Calculated properties

PW91 run on KCrSe2 (R-3m), +1% biaxial strain in the (0001) plane finished: largest on-site spin moment = 3.132 μ_B
DFT (PBEsol) run on ordered Sn0.2Si0.3Ge0.5 (C2), under uniaxial strain of -3% in the [100] direction finished: energy relative to the unstrained structure = 7.205 meV/atom, uniaxial stress (tension positive) = -3.107 GPa
DFT (LDA) run on KF (Fm-3m) finished: bulk elastic modulus = 46 GPa [experiment: bulk modulus = 31.7 GPa]
DFT (PBEsol) run on O3SrTi (Amm2), under uniaxial strain of +1.5% in the [001] direction finished: cell volume per atom = 12.0 Å^3/atom [experiment: unstrained O3SrTi (Pm-3m): volume = 11.91 Å³/atom (diffraction)]
rSCAN run on Ti2V2Si3Ge (Pm), +1.2% uniaxial strain along [100] finished: calculated bandgap energy = 0.00 eV
PBEsol+D3 run on GaLiS2 (R3m) finished: calculated bandgap energy = 1.14 eV [experiment: GaLiS2 (orthorhombic Pna21): band gap = 4.15 eV (single crystal, optical absorption)]
DFT (PBEsol) run on ilmenite CdSnO3 (R-3) (remark: doubtful) finished: mh* (harmonic average over directions) = 2.568 m₀
DFT (PBE) run on Ca2O6SnZr (P4/mmm) (remark: without LO-TO splitting) finished: highest optical phonon frequency at Γ = 789 cm-1